Computed values

RbBiO2 [R-3m]
functional: MACE-MPA-0 (machine-learned potential)
remark: without LO-TO splitting
highest phonon wavenumber at q = 0 (without LO–TO splitting): 358 cm-1

PbGeSTe [Pmm2]
functional: PET-OMAD-S (machine-learned potential)
remark: without LO-TO splitting
highest phonon wavenumber at q = 0 (without LO–TO splitting): 143 cm-1

Ba2AlNbO6 [Fm-3m]
functional: r2SCAN+rVV10
remark: without LO-TO splitting
highest phonon wavenumber at q = 0 (without LO–TO splitting): 770 cm-1

GeSi3O8 [Cmmm], +3% biaxial strain in the (010) plane
functional: PET-MAD-S 1.6 (machine-learned potential)
remark: without LO-TO splitting
highest phonon wavenumber at q = 0 (without LO–TO splitting): 880 cm-1

ZrNbSi2 [No. 11]
functional: PET-OMat-S (machine-learned potential)
remark: without LO-TO splitting
highest phonon wavenumber at q = 0 (without LO–TO splitting): 417 cm-1

Ti5C2N3 [No. 166]
functional: MACE-MPA-0 (machine-learned potential)
remark: without LO-TO splitting
highest phonon wavenumber at q = 0 (without LO–TO splitting): 646 cm-1

In2SeS [No. 160], [0001] axis strained uniaxially by +1.5%
functional: PBE+D3(BJ)
remark: without LO-TO splitting
highest phonon wavenumber at q = 0 (without LO–TO splitting): 263 cm-1

Pb2SnI6 [P-3m1], +3% biaxial strain in the (0001) plane, other dimensions held
functional: rVV10
remark: without LO-TO splitting
highest phonon wavenumber at q = 0 (without LO–TO splitting): 126 cm-1

CdI2 (cadmium iodide), two-dimensional crystal, isotropic in-plane strain of +4%
functional: r²SCAN
remark: without LO-TO splitting
highest phonon wavenumber at q = 0 (without LO–TO splitting): 133 cm-1

IrPdSi2 [No. 31]
functional: MACE-MPA-0 (machine-learned potential)
remark: without LO-TO splitting
highest phonon wavenumber at q = 0 (without LO–TO splitting): 376 cm-1

HfTiO4 (hafnium titanate) [No. 14]
functional: GGA-PBEsol
remark: without LO-TO splitting
highest phonon wavenumber at q = 0 (without LO–TO splitting): 793 cm-1

MgNiF4 [Cmmm]
functional: PBE+U
remark: without LO-TO splitting
highest phonon wavenumber at q = 0 (without LO–TO splitting): 498 cm-1

NiCu [No. 221]
functional: GGA-PBE
remark: without LO-TO splitting
highest phonon wavenumber at q = 0 (without LO–TO splitting): 257 cm-1

Pb6SeS2Te3 [P31m], on the lattice of Hg6SeS2Te3
functional: PET-OMat-S (machine-learned potential)
remark: without LO-TO splitting
highest phonon wavenumber at q = 0 (without LO–TO splitting): 204 cm-1

SrPbZr2O6 [No. 121]
functional: SevenNet-0 (machine-learned potential)
remark: without LO-TO splitting
highest phonon wavenumber at q = 0 (without LO–TO splitting): 766 cm-1

Sc2InGaO6 [No. 146]
functional: MACE-MPA-0 (machine-learned potential)
remark: without LO-TO splitting
highest phonon wavenumber at q = 0 (without LO–TO splitting): 612 cm-1

ScNbGe4 [No. 22]
functional: PET-OMAD-S (machine-learned potential)
remark: without LO-TO splitting
highest phonon wavenumber at q = 0 (without LO–TO splitting): 311 cm-1

Ga2AlAs3 [No. 156]
functional: PET-OMAD-S+D3(BJ) (machine-learned potential)
remark: without LO-TO splitting
highest phonon wavenumber at q = 0 (without LO–TO splitting): 370 cm-1

WTe2 (tungsten ditelluride) [No. 160]
functional: rVV10
remark: without LO-TO splitting
highest phonon wavenumber at q = 0 (without LO–TO splitting): 226 cm-1

RuB2 [Pmmn], -1.6% uniaxial strain along [100]
functional: PET-MAD-S 1.6 (machine-learned potential)
remark: without LO-TO splitting
highest phonon wavenumber at q = 0 (without LO–TO splitting): 818 cm-1

LaYOsMg [F-43m]
functional: GGA-PBEsol
remark: without LO-TO splitting
highest phonon wavenumber at q = 0 (without LO–TO splitting): 249 cm-1

In3PAsSb [No. 156]
functional: PET-OMat-S (machine-learned potential)
remark: without LO-TO splitting
highest phonon wavenumber at q = 0 (without LO–TO splitting): 278 cm-1

HfZr2NbO8 [R-3m]
functional: MACE-MPA-0 (machine-learned potential)
remark: without LO-TO splitting
highest phonon wavenumber at q = 0 (without LO–TO splitting): 591 cm-1

BiAlPAs [P3m1], on the lattice of InAlPAs
functional: GGA-PBEsol
remark: without LO-TO splitting
highest phonon wavenumber at q = 0 (without LO–TO splitting): 442 cm-1

hcp cadmium, biaxial ε_∥ = -4.5%, (0001) plane
functional: GGA-PBEsol
remark: without LO-TO splitting
highest phonon wavenumber at q = 0 (without LO–TO splitting): 93 cm-1

Sr2ZrSnO6 [No. 25]
functional: rigid-ion Morse (force field)
remark: doubtful; without LO-TO splitting
highest phonon wavenumber at q = 0 (without LO–TO splitting): 918 cm-1

1T-niobium ditelluride [No. 164]
functional: rev-vdW-DF2
remark: without LO-TO splitting
highest phonon wavenumber at q = 0 (without LO–TO splitting): 251 cm-1
measured: NbTe2 (monoclinic distorted 1T, C2/m): highest zone-centre phonon 254.1 cm⁻¹ (Raman spectroscopy)

TaVO4 [No. 14]
functional: PET-OMat-S (machine-learned potential)
remark: without LO-TO splitting
highest phonon wavenumber at q = 0 (without LO–TO splitting): 840 cm-1

ScSbSeTe2, sheet
functional: MACE-MPA-0 (machine-learned potential)
remark: without LO-TO splitting
highest phonon wavenumber at q = 0 (without LO–TO splitting): 224 cm-1

HfTa3Si2Ge2 [No. 6]
functional: PET-MAD-S 1.6 (machine-learned potential)
remark: without LO-TO splitting
highest phonon wavenumber at q = 0 (without LO–TO splitting): 393 cm-1

Ca2ZrTiO6 [No. 123]
functional: r²SCAN
remark: without LO-TO splitting
highest phonon wavenumber at q = 0 (without LO–TO splitting): 830 cm-1

InN (indium nitride) [No. 216]
functional: PET-OMat-S (machine-learned potential)
remark: without LO-TO splitting
highest phonon wavenumber at q = 0 (without LO–TO splitting): 434 cm-1
measured: InN (F-43m): highest zone-centre phonon 457 cm⁻¹ (film, Raman scattering)